Calculated properties

compound	symmetry	system	theory	remark	enthalpy of formation [eV/atom]	lab value
trigonal PdCo2Si6	P-3m1	-	r²SCAN	-	-0.34	-
cubic MnAg	Pm-3m	-	DFT-LDA	not the ground state	0.63	-
cubic MoRu2Al	Fm-3m	-	PET-MAD-S 1.6 (machine-learned potential)	-	-0.38	-
Nb3TiO8	Cmmm	-	r²SCAN	-	-2.90	-
HfTi3Si8	C222	-	GGA-PBE	doubtful: it includes the strain energy of another functional's geometry	-0.52	-
orthorhombic Fe2Co3Au3	Pmmm	-	GGA-PBE	-	0.14	-
β-germanium nitride	-	-	GGA-PBE	doubtful: it includes the strain energy of another functional's geometry	0.00	Ge3N4 (phase not stated): formation enthalpy = -63 kJ/mol
HgMgSe2	P3m1	P3m1 order with 38% unlike pairs	MS2	doubtful: it includes the strain energy of another functional's geometry	-0.76	-
TaW2Mo	P2/m	-	GGA-PBE	doubtful: it includes the strain energy of another functional's geometry	-0.07	-
tetragonal Cs3CoBr5	I4/mcm	-	SevenNet-0 (machine-learned potential)	-	-1.46	-
orthorhombic K2Sr8Si3S5	Fmm2	-	GGA-PBEsol	doubtful: it includes the strain energy of another functional's geometry	-1.00	-
bixbyite indium oxide	-	-	GGA-PBEsol	-	-1.69	formation enthalpy = -925.8 kJ/mol, or -1.919 eV/atom (298 K, Kubaschewski thermochemical tables)
antiperovskite Lu3InN	-	-	WC	-	-1.07	-
orthorhombic InGa2P2Sb	Imm2	-	PET-OMat-S (machine-learned potential)	-	-0.22	-
rhombohedral TaW4	R-3m	-	SCAN	doubtful: it includes the strain energy of another functional's geometry	-0.05	-
3R-MoTe2	R3m	-	rev-vdW-DF2	-	-0.25	MoTe2 (P21/m): formation enthalpy = -84 kJ/mol, or -0.2902 eV/atom (powder, 298.15 K, quoted from O'Hare and Hope)